HSE06@PBE predicts that ordered WS0.5Se0.5Te (space group P3m1) has a calculated minimum direct energy gap of 1.518 eV.
SevenNet-0 (machine-learned potential) predicts that MoNbTiN3 (space group P3m1) (remark: without LO-TO splitting) has a highest-frequency Γ mode without LO–TO splitting of 569 cm^-1.
r2SCAN+rVV10 predicts that PtTe (space group R-3m) ((0001) in-plane biaxial strain of +1%) has an average DOS within approximately ±0.2 eV of the Fermi level of 0.457 states/eV per atom and an avg. Fermi velocity vF of 8.589 10⁵ m/s.
r²SCAN predicts that ordered TiTe0.25S0.75 (space group P-6m2) (sheared by +4.5% between the [1-100] and [11-20] axes) has a mean nearest-neighbour (NN) spacing of 2.509 Å, a min. Ti–1NN distance of 2.462 Å and a largest Ti–ligand distance in the first coordination shell of 2.783 Å.
GFN1-xTB (tight binding) gives NaCl-type AgCl ((111) in-plane biaxial strain of +2.4%) (remark: without LO-TO splitting) a highest-frequency Γ mode without LO–TO splitting of 131 cm^-1. Measurements on unstrained AgCl (Fm-3m) find a highest zone-centre phonon of 119 cm⁻¹ (25 K, far-infrared reflection).
MACE-MPA-0 (machine-learned potential) gives PdBa2O3 (space group Immm) an atomic volume of 18.2 A^3/atom. As measured, it has a volume of 17.39 Å³/atom (diffraction).
GGA-PBEsol predicts that GaScO3 (space group R3c) (under 5 GPa) has an atomic volume of 10.4 A^3/atom.
GGA-PBEsol predicts that Ge (space group P6_3/mmc) has an average DOS within approximately ±0.2 eV of the Fermi level of 0.447 states/eV per atom.
GW (G0W0@PBEsol) predicts that ordered Ga0.5Al0.5P0.5Sb0.5 (space group Pmm2) (remark: doubtful: the step to a band edge, which was taken from another method's bands, may not hold here) has a calculated band gap of 0.86 eV.
GGA-PBE predicts that AlIn2P3 (space group I-4m2) has an average electron effective mass of 0.10 m₀.
HSE06@PBE gives an ultrathin sheet of WSe2 an IP of 5.24 eV.
GGA-PBEsol predicts that ordered InP0.2As0.8 (space group R3m) has a ρ of 5.428 g cm⁻³, a mean nearest-neighbour (NN) spacing of 2.609 Å, a unit-cell parameter a of 4.277 Å, a c of 52.40 Å and a ⟨d⟩ from the In site to its 4 NNs of 2.620 Å.
PET-OMat-S+D3(BJ) (machine-learned potential) gives ZrS2 (space group P-3m1) ((0001) in-plane biaxial strain of -2.25%) an atomic volume of 21.0 A^3/atom.
AM05 predicts that Ti4C3N (space group R-3m) ((0001) in-plane biaxial strain of +0.75%) has an atomic volume of 9.8 A^3/atom.
GGA-PBE gives wurtzite MgTe a unit-cell parameter a of 4.608 Å, a c of 7.501 Å, a ρ of 3.658 g cm⁻³, a mean nearest-neighbour (NN) spacing of 2.817 Å, a min. Mg–1NN distance of 2.817 Å and a largest Mg–ligand distance in the first coordination shell of 2.823 Å. As measured, MgTe (P63mc) has a = 4.53, c = 7.38 Å (wurtzite) and a density of 3.86 g/cm³ (wurtzite, calculated density).
PET-MAD-S 1.6 (machine-learned potential) gives ordered Zn3P1.5As0.5 (space group R-3m) a Hill shear modulus of 38.73 GPa, a Young's modulus (Voigt–Reuss–Hill average) of 99.34 GPa, an elastic stiffness constant C11 of 134.9 GPa, an elastic stiffness constant C12 of 54.97 GPa, an elastic stiffness constant C13 of 42.48 GPa and an elastic stiffness constant C33 of 135.8 GPa.
PBEsol+D3 gives berndtite (SnS2) (space group P-3m1) (uniaxially strained by +1% along [1-100]) a calculated band gap of 0.82 eV. Experimentally, unstrained SnS2 (P-3m1) has a band gap of 2.28 eV (single crystal, XPS and inverse photoemission).
PBE+D3(BJ) predicts that zinc-blende AlP ((001) in-plane biaxial strain of -0.8%) has a lowest zone-center optical phonon frequency (negative if imaginary) of 450.3 cm^-1.
r²SCAN predicts that ordered Sn0.125Ge0.25Si0.625 (space group P3m1) (under 2 GPa) has an atomic volume of 21.8 A^3/atom.
LDA+U predicts that CoCl2 (space group C2/m) (with the lattice vectors of MnCl2) has a magnetic moment per atom of 0.00 μ_B/atom.
LAK gives a sheet of BiSbSeTe2 (remark: doubtful) an EA of 4.42 eV.
WC+SOC gives NbP (space group P-6m2) ((10-10) in-plane biaxial strain of -1.5%) a calculated band gap of 0.00 eV. In experiments on unstrained NbP (I41md), the band gap is 0 eV (a metal, no gap).
SevenNet-l3i5 (machine-learned potential) gives Al2CuAuO4 (space group P-6m2) an incompressibility of 171 GPa.
PBE+D3(BJ) predicts that ordered Mo0.5W0.5SSe (space group P3m1) has an E_form of -0.79 eV/atom.